Calculated properties

Calculations on Pd1 Sb3 Ta2 [No. 115] with DFT-r2SCAN yield an a-axis length of 3.825 Å, a cell parameter along the c axis of 8.340 Å, a ρ of 11.34 g/cc, a ⟨dNN⟩ of 2.826 Å and an average distance d_avg from Ta to the 9 nearest atoms of 2.903 Å.

Calculations on MoReS3Se [P3m1] with r²SCAN+D3(BJ) yield an a-axis length of 3.171 Å, a cell parameter along the c axis of 12.52 Å, a ρ of 6.966 g/cc and a ⟨dNN⟩ of 2.414 Å.

Calculations on C1 Si7 [No. 115] (+1% biaxial strain in the (001) plane) with DFT-r2SCAN yield an a-axis length of 3.686 Å, a cell parameter along the c axis of 10.35 Å, a ρ of 2.463 g/cc, a ⟨dNN⟩ of 2.228 Å, a shortest Si nearest-neighbour distance of 2.089 Å and a distance from silicon to the furthest atom in its first coordination sphere of 2.314 Å.

With DFT-r2SCAN, we obtain for Cr1 Mo3 [No. 71] (+2% biaxial strain in the (001) plane) an a-axis length of 3.148 Å, a unit-cell edge length b of 4.452 Å, a cell parameter along the c axis of 8.539 Å, a ρ of 9.431 g/cc, a ⟨dNN⟩ of 2.642 Å and a shortest Mo nearest-neighbour distance of 2.632 Å.

With DFT-HSE06, we obtain for Br4 Fe1 Li1 [No. 82] an a-axis length of 6.254 Å, a cell parameter along the c axis of 10.72 Å, a ρ of 3.028 g/cc and a ⟨dNN⟩ of 2.387 Å.

With DFT-r2SCAN, we obtain for ordered Cd0.25Mg0.75O [No. 166] an a-axis length of 3.052 Å, a cell parameter along the c axis of 30.44 Å, a ρ of 5.059 g/cc and a ⟨dNN⟩ of 2.143 Å.

With DFT-r2SCAN, we obtain for Nb4VCrC2N4 [Cm] (-1.5% biaxial strain in the (100) plane) an a-axis length of 5.895 Å, a unit-cell edge length b of 5.503 Å, a cell parameter along the c axis of 7.551 Å, a ρ of 7.652 g/cc, a ⟨dNN⟩ of 2.134 Å and a shortest Cr nearest-neighbour distance of 2.054 Å.

Calculations on Nb1 Rb1 Se3 [No. 36] (+2% biaxial strain in the (001) plane) with DFT-r2SCAN yield an a-axis length of 7.629 Å, a unit-cell edge length b of 13.07 Å, a cell parameter along the c axis of 6.172 Å, a ρ of 4.481 g/cc, a ⟨dNN⟩ of 2.697 Å and a shortest Se nearest-neighbour distance of 2.413 Å.

Calculations on Ba3 O9 Sr1 Ta2 [No. 164] with DFT-r2SCAN yield an a-axis length of 5.962 Å, a cell parameter along the c axis of 7.572 Å, a ρ of 7.164 g/cc, a ⟨dNN⟩ of 2.182 Å and an average distance d_avg from Ta to the 6 nearest atoms of 2.013 Å. In the lab, it shows a = 5.95, c = 7.47 Å (powder).

Calculations on Nb5VMo2 [C2] (-3% uniaxial strain along [100]) with DFT-r2SCAN yield an a-axis length of 5.376 Å, a unit-cell edge length b of 9.267 Å, a cell parameter along the c axis of 5.683 Å, a ρ of 8.778 g/cc, a ⟨dNN⟩ of 2.687 Å and a shortest Mo nearest-neighbour distance of 2.681 Å.

Calculations on RbCdSbBr3Cl3 [P1] (+1.6% uniaxial strain along [100]) with DFT-r2SCAN yield an a-axis length of 7.141 Å, a unit-cell edge length b of 7.049 Å, a cell parameter along the c axis of 7.325 Å, a ρ of 3.469 g/cc, a ⟨dNN⟩ of 2.767 Å and a shortest Sb nearest-neighbour distance of 2.667 Å.

Calculations on ordered MgSiP0.5Sb0.5As [No. 5] (+3% biaxial strain in the (001) plane) with DFT-r2SCAN yield an a-axis length of 12.56 Å, a unit-cell edge length b of 6.155 Å, a cell parameter along the c axis of 5.888 Å, a ρ of 3.364 g/cc, a ⟨dNN⟩ of 2.425 Å and a shortest P nearest-neighbour distance of 2.296 Å.

Calculations on Al3 Ni5 [No. 65] (+2% biaxial strain in the (010) plane) with DFT-r2SCAN yield an a-axis length of 6.721 Å, a unit-cell edge length b of 7.228 Å, a cell parameter along the c axis of 3.800 Å, a ρ of 6.737 g/cc, a ⟨dNN⟩ of 2.442 Å and a shortest Ni nearest-neighbour distance of 2.412 Å. As measured, unstrained Al3 Ni5 (Cmmm) has a density of 6.7 g/cm³.

With DFT-r2SCAN, we obtain for ordered RbLiTe0.5Se0.5 [No. 74] (-1% uniaxial strain along [001]) an a-axis length of 6.789 Å, a unit-cell edge length b of 6.831 Å, a cell parameter along the c axis of 15.31 Å, a ρ of 3.661 g/cc, a ⟨dNN⟩ of 2.991 Å and a shortest Te nearest-neighbour distance of 2.891 Å.

Calculations on Ba1 Ga1 [No. 166] with DFT-r2SCAN yield an a-axis length of 4.451 Å, a cell parameter along the c axis of 27.58 Å, a ρ of 4.361 g/cc, a ⟨dNN⟩ of 3.031 Å, a shortest Ba nearest-neighbour distance of 3.492 Å and a distance from barium to the furthest atom in its first coordination sphere of 3.508 Å.

With DFT-r2SCAN, we obtain for LiSnBr3 [P21/m] an a-axis length of 7.247 Å, a unit-cell edge length b of 4.345 Å, a cell parameter along the c axis of 10.22 Å, a ρ of 3.772 g/cc, a ⟨dNN⟩ of 2.669 Å and a β angle of the conventional unit cell of 90.77 deg.

Calculations on Be1 Se2 Te3 Zn4 [No. 8] (at 1 GPa) with DFT-r2SCAN yield an a-axis length of 21.33 Å, a unit-cell edge length b of 4.111 Å, a cell parameter along the c axis of 5.803 Å, a ρ of 5.501 g/cc, a ⟨dNN⟩ of 2.439 Å and a shortest Te nearest-neighbour distance of 2.450 Å.

Calculations on clausthalite (lead selenide) with DFT-r2SCAN yield an a-axis length of 6.178 Å, a ρ of 8.062 g/cc, a ⟨dNN⟩ of 3.089 Å and an average distance d_avg from Pb to the 6 nearest atoms of 3.089 Å. In the lab, it shows a = 6.125 Å (cubic) and a density of 8.26 g/cm³ (rock salt).

With DFT-HSE06, we obtain for ordered In0.5Al0.5Sb [No. 160] (-0.8% uniaxial strain along [11-20]) an a-axis length of 4.493 Å, a cell parameter along the c axis of 44.16 Å, a ρ of 5.000 g/cc, a ⟨dNN⟩ of 2.719 Å, a shortest Sb nearest-neighbour distance of 2.664 Å and a distance from antimony to the furthest atom in its first coordination sphere of 2.832 Å.

Calculations on ordered Ga0.75Al0.25As0.5Sb0.5 [No. 156] (-1% biaxial strain in the (11-20) plane) with DFT-PBEsol yield an a-axis length of 4.134 Å, a cell parameter along the c axis of 13.54 Å, a ρ of 5.172 g/cc, a ⟨dNN⟩ of 2.506 Å, a shortest Sb nearest-neighbour distance of 2.579 Å and a distance from antimony to the furthest atom in its first coordination sphere of 2.638 Å.

Calculations on ordered In0.25Al0.75P0.5Sb0.25As0.25 [No. 38] with DFT-r2SCAN yield an a-axis length of 4.083 Å, a unit-cell edge length b of 8.247 Å, a cell parameter along the c axis of 11.60 Å, a ρ of 3.865 g/cc, a ⟨dNN⟩ of 2.470 Å and a shortest In nearest-neighbour distance of 2.534 Å.

Calculations on Au1 La1 Sb2 Zn1 [No. 156] with DFT-r2SCAN yield an a-axis length of 4.607 Å, a cell parameter along the c axis of 7.583 Å, a ρ of 7.683 g/cc and a ⟨dNN⟩ of 2.787 Å.

Calculations on HfZrSn2S8 [I-4m2] with DFT-r2SCAN yield an a-axis length of 8.393 Å, a cell parameter along the c axis of 8.078 Å, a ρ of 4.457 g/cc and a ⟨dNN⟩ of 2.431 Å.

Calculations on rutile germanium dioxide with DFT-r2SCAN yield an a-axis length of 4.414 Å, a cell parameter along the c axis of 2.878 Å, a ρ of 6.197 g/cc, a ⟨dNN⟩ of 1.881 Å, a shortest Ge nearest-neighbour distance of 1.881 Å and a distance from germanium to the furthest atom in its first coordination sphere of 1.909 Å. Experiment gives it a = 4.39, c = 2.86 Å (rutile) and a density of 6.239 g/cm³ (α, tetragonal, 293 K).

With DFT-r2SCAN, we obtain for Bi1 Fe1 La3 [No. 160] (+1% biaxial strain in the (0001) plane) an a-axis length of 7.502 Å, a cell parameter along the c axis of 9.157 Å, a ρ of 7.607 g/cc, a ⟨dNN⟩ of 2.728 Å, a shortest Bi nearest-neighbour distance of 3.720 Å and a distance from bismuth to the furthest atom in its first coordination sphere of 3.766 Å.

With DFT-r2SCAN, we obtain for In1 N1 Zr2 [No. 166] an a-axis length of 3.282 Å, a cell parameter along the c axis of 22.48 Å, a ρ of 7.394 g/cc and a ⟨dNN⟩ of 2.488 Å. In the lab, In1 N1 Zr2 (hexagonal, P63/mmc) shows a density of 7.53 g/cm³ (X-ray density).

Calculations on C2 Co1 N2 S2 [No. 12] (at 2 GPa) with r²SCAN+rVV10 yield an a-axis length of 10.46 Å, a unit-cell edge length b of 3.592 Å, a ρ of 2.762 g/cc, a ⟨dNN⟩ of 1.414 Å, a shortest S nearest-neighbour distance of 1.638 Å and a distance from sulfur to the furthest atom in its first coordination sphere of 1.638 Å. As measured, C2 Co1 N2 S2 (C2/m) at ambient pressure has a density of 1.955 g/cm³. As measured, C2 Co1 N2 S2 (C2/m) has a = 10.612, b = 3.709, c = 6.14 Å (1.5 K, neutron powder diffraction, on the paper's own axes).

With DFT-r2SCAN, we obtain for Ag1 In1 Ti1 Zn1 [No. 99] an a-axis length of 2.997 Å, a cell parameter along the c axis of 7.716 Å, a ρ of 8.048 g/cc and a ⟨dNN⟩ of 2.797 Å.

Calculations on Mg1 Pd2 Zr1 [No. 123] with DFT-PBEsol yield an a-axis length of 3.050 Å, a cell parameter along the c axis of 7.177 Å, a ρ of 8.165 g/cc and a ⟨dNN⟩ of 2.777 Å.

With DFT-r2SCAN, we obtain for ScGaAlN3 [I4mm] (at 2.5 GPa) an a-axis length of 3.045 Å, a cell parameter along the c axis of 12.61 Å, a ρ of 5.221 g/cc, a ⟨dNN⟩ of 2.024 Å, a shortest Al nearest-neighbour distance of 1.972 Å and a distance from aluminum to the furthest atom in its first coordination sphere of 2.153 Å.

Calculations on Br1 C2 N1 O1 [No. 2] (at 4.5 GPa) with HSE06+D3 yield an a-axis length of 3.648 Å, a unit-cell edge length b of 6.613 Å, a cell parameter along the c axis of 6.989 Å, a ρ of 2.951 g/cc, a ⟨dNN⟩ of 1.312 Å and a shortest O nearest-neighbour distance of 1.193 Å.

Calculations on ordered In0.75Ga0.25P0.5Sb0.5 [No. 160] (+3.6% biaxial strain in the (0001) plane) with DFT-r2SCAN yield an a-axis length of 4.482 Å, a cell parameter along the c axis of 41.77 Å, a ρ of 4.933 g/cc, a ⟨dNN⟩ of 2.607 Å, a shortest In nearest-neighbour distance of 2.568 Å and a distance from indium to the furthest atom in its first coordination sphere of 2.833 Å.